Simulation summary

| Compound | Symmetry | System | Method | Volume per atom [Å³ per atom] | experimental value |
|---|---|---|---|---|---|
| ZrHfO₄ | P4̄m2 | +2% [100] uniaxial strain | PET-OMAD-S (machine-learned potential) | 11.1 | - |
| Mn₂TiBa₃O₉ | Cmm2 | - | PBE+U | 12.9 | - |
| Al₃Y | Fm3̄m | - | GGA-PBEsol | 19.5 | - |
| TiSSe | P2/m | - | optB88-vdW | 20.8 | - |
| Ga₂SbAs | P3m1 | - | GGA-PBE | 26.9 | - |
| FeB-type TiB | - | (100) biaxial strain, ε = +1% | GGA-PBE | 10.8 | unstrained TiB (Pnma): volume 10.67 Å³/atom (diffraction) |
| rhombohedral FeBiO₃ | R3c | - | MACE-MPA-0 (machine-learned potential) | 13.1 | volume 12.48 Å³/atom (diffraction) |
| NbHfPb₂O₆ | P4/mmm | -1% [100] uniaxial strain | GGA-PBE | 14.0 | - |
| CoFe₂Ru | P4/mmm | - | MACE-MPA-0 (machine-learned potential) | 12.3 | - |
| Fe2Co2N | P4/mmm | - | PET-OMat-S (machine-learned potential) | 10.6 | - |
| PdNi9Al2 | P4/mmm | - | EAM (force field) | 12.1 | - |
| LiOH | P4/nmm | -1.6% uniaxial strain along [110] | PBE+D3(BJ) | 8.3 | unstrained LiOH (P4/nmm): volume 9.08 Å³/atom (diffraction) |